When Ni3BeSi4 [R-3m] is calculated with DFT (r2SCAN), the cell volume per atom is 11.8 Å³ per atom. When Al3Co [No. 194] is calculated with DFT (r2SCAN), the cell volume per atom is 13.8 Å³ per atom. We ran DFT (r2SCAN) on TaCu3Te4 [No. 42] and found that its cell volume per atom is 26.6 Å³ per atom. We ran DFT (r2SCAN) on CsSnBi [Cmc21] and found that its cell volume per atom is 41.4 Å³ per atom. We ran DFT (r2SCAN) on NaMg7Fe4H24 [P-43m] and found that its cell volume per atom is 7.4 Å³ per atom. We ran HSEsol on Sn17Ge2 [No. 1] and found that its cell volume per atom is 33.9 Å³ per atom. When W6VO12 [No. 148] is calculated with r2SCANh, the cell volume per atom is 11.8 Å³ per atom. We ran r2SCAN+rVV10 on AgCsSiTe3 [No. 67] and found that its cell volume per atom is 37.2 Å³ per atom. We ran DFT (r2SCAN) on In4S3 [No. 84] and found that its cell volume per atom is 27.9 Å³ per atom. We ran DFT (r2SCAN) on Bi4Cd [No. 14] and found that its cell volume per atom is 36.5 Å³ per atom. We ran r2SCAN+rVV10 on AuBa2P [No. 63] and found that its cell volume per atom is 35.1 Å³ per atom. We ran DFT (r2SCAN) on Zr3Li2N4 [No. 166] and found that its cell volume per atom is 11.0 Å³ per atom. We ran DFT (r2SCAN) on CuAlS2 [P-42c] and found that its cell volume per atom is 18.4 Å³ per atom. Experiment gives CuAlS2 (I-42d) a volume of 18.38 Å³/atom (diffraction). When Mo6ZrO20 [No. 2] is calculated with rev-vdW-DF2, the cell volume per atom is 14.4 Å³ per atom. We ran r2SCAN+U on VBO4 [No. 82] and found that its cell volume per atom is 13.9 Å³ per atom. We ran DFT (r2SCAN) on TiMgB4 [No. 191] and found that its cell volume per atom is 9.0 Å³ per atom. When RbErSbF7 [Cmcm] is calculated with r2SCAN+rVV10, the cell volume per atom is 17.0 Å³ per atom. We ran DFT (r2SCAN) on BaN2 [Pbcn] and found that its cell volume per atom is 20.0 Å³ per atom. Experimentally, BaN2 (C2/c) has a volume of 18.37 Å³/atom (295 K, diffraction). When AlCr(BO3)2 [R-3] is calculated with DFT (r2SCAN), the cell volume per atom is 8.3 Å³ per atom. We ran r2SCAN+rVV10 on ThNd9 [No. 166] and found that its cell volume per atom is 34.8 Å³ per atom. We ran r2SCAN+rVV10 on GaInCs2Te4 [No. 121] and found that its cell volume per atom is 37.7 Å³ per atom. When Al6Mn [No. 63] is calculated with DFT (r2SCAN), the cell volume per atom is 15.2 Å³ per atom. We ran r2SCAN+rVV10 on SnSc2Se6 [No. 162] and found that its cell volume per atom is 24.8 Å³ per atom. When SnGe7B24 [No. 8] is calculated with hybrid DFT (HSE06), the cell volume per atom is 10.8 Å³ per atom. We ran hybrid DFT (HSE06) on AlCuSi2P4 [No. 121] and found that its cell volume per atom is 18.5 Å³ per atom. We ran r2SCAN+rVV10 on Cd4Ba9Sb8Te [No. 44] and found that its cell volume per atom is 38.5 Å³ per atom. We ran hybrid DFT (HSE06) on KCu2SbSe4 [I-42m] and found that its cell volume per atom is 26.8 Å³ per atom. When NH4AlGeO4 [No. 33] is calculated with DFT (r2SCAN), the cell volume per atom is 10.3 Å³ per atom. We ran r2SCAN+U on Cu3TlO2 [No. 164] and found that its cell volume per atom is 16.4 Å³ per atom. When SbBrF2 [No. 29] is calculated with DFT (r2SCAN), the cell volume per atom is 23.5 Å³ per atom. When Rh6Sn5Bi [P21/m] is calculated with DFT (r2SCAN), the cell volume per atom is 19.1 Å³ per atom. We ran DFT (r2SCAN) on PdNa2H2 [No. 139] and found that its cell volume per atom is 14.1 Å³ per atom.